Crystal  Symmetry  Case  Functional  Remark  Result  experiment
C10H4N4S4  P21/c  at 6 GPa  HSE06+D3  -  theoretical minimum vertical band gap 2.046 eV; hole conductivity effective mass (directional harmonic mean) 0.785 m₀  C10H4N4S4 (P21/c) at ambient pressure: optical gap = 2.61 eV (powder, diffuse reflectance)
Co<sub>6</sub>PtNi  C2/m  ε_[100] = -1.2%, uniaxial  DFT-r2SCAN  -  net spin moment 1.53 μB/atom  -
SrPd<sub>2</sub>In  Pmma  -  DFT-PBEsol  -  mean atomic volume 22.1 Å³ per atom  -
ZrMoN<sub>2</sub>  P4/mmm  -  DFT-r2SCAN  doubtful  average v<sub>F</sub> 4.986 10⁵ m/s  -
C<sub>34</sub>H<sub>22</sub>S<sub>4</sub>  C2/m  P = 0.5 GPa  DFT (LDA)  -  theoretical minimum vertical band gap 0.830 eV  -
WMo<sub>5</sub>N<sub>3</sub>  P3m1  -  DFT-r2SCAN  -  cell parameter a 2.879 Å; lattice parameter c 15.01 Å; crystal density 10.88 g/cm3; ⟨d<sub>NN</sub>⟩ 2.147 Å  -
Pd<sub>4</sub>Cu<sub>3</sub>Ga  Cmmm  Cmmm atomic arrangement with 42% mixed pairs  DFT-PBEsol  -  mean atomic volume 13.2 Å³ per atom  -
SrIn<sub>2</sub>SnO<sub>6</sub>  R-3  (0001)-plane biaxial strain: -0.5%  SevenNet-l3i5 (machine-learned potential)  -  elastic strain energy 0.647 meV per atom; average in-plane normal stress (+ tensile, − compressive) -1.292 GPa  -